Crystal & Symmetry & Case & Functional & Remark & Result & experiment \\
\hline
Ti2TaVC4 & C2/m & -4.5% biaxial strain in the (001) plane & DFT-PBE & - & DOS near E_F (about ±0.2 eV) 0.345 states/eV per atom & - \\
anti-CdI2-type Ta2C & - & -1.5% biaxial strain in the (0001) plane, other dimensions held & DFT (LDA) & doubtful: the k-mesh, or the interpolation on it, may be too coarse & DOS near E_F (about ±0.2 eV) 0.228 states/eV per atom; average Fermi velocity 3.951 10⁵ m/s & - \\
TiWRuAl2 & I4mm & +2% uniaxial strain along [100] & DFT-PBEsol & - & volume 14.7 Å³ per atom & - \\
Na6CO & P-6m2 & - & DFT-r2SCAN & - & DOS near E_F (about ±0.2 eV) 0.290 states/eV per atom & - \\
TiNi & P-6m2 & at 7.5 GPa & WC & - & DOS near E_F (about ±0.2 eV) 1.267 states/eV per atom; average Fermi velocity 2.439 10⁵ m/s & - \\
ZnMnS2 & R3m & on the lattice of CdMnS2 & DFT (LDA) & - & electron effective mass m* 0.11 m0 & - \\
GeSSe & - & 2D form & HSE03 & doubtful: the step to a band edge, which was taken from another method's bands, may not hold here & calculated VBM–CBM gap 0.53 eV & - \\
cubic perovskite BaZrO3 & - & - & DFT-PBEsol & - & mass density 6.290 g/cm^3; average nearest-neighbor distance 2.263 Å; cell parameter a 4.180 Å; average distance from the Ba site to its 4 nearest neighbors 2.955 Å & density = 6.232 g/cm³ (perovskite type, X-ray cell volume), a = 4.18 Å (cubic perovskite, single crystal XRD) \\
SnGe2S3 & P3m1 & - & DFT (LDA) & - & second-order elastic constant C33 60.65 GPa; second-order elastic constant C44 46.56 GPa; Poisson's ratio (Hill) 0.256; v_L (polycrystal) 4.432 km/s; transverse acoustic velocity v_T in polycrystalline form 2.540 km/s; θ_D from elastic constants 307.9 K & - \\
Bi2O2Se & I4/mmm & +1.2% biaxial strain in the (110) plane & DFT-PBEsol & - & volume 18.5 Å³ per atom & unstrained Bi2O2Se (I4/mmm): volume = 18.49 Å³/atom (diffraction) \\
HfTiN & Cmmm & - & rev-vdW-DF2 & - & DOS near E_F (about ±0.2 eV) 0.449 states/eV per atom & - \\
B4SbAs3 & P-43m & - & PBE+D3 & - & E_f 0.14 eV per atom & - \\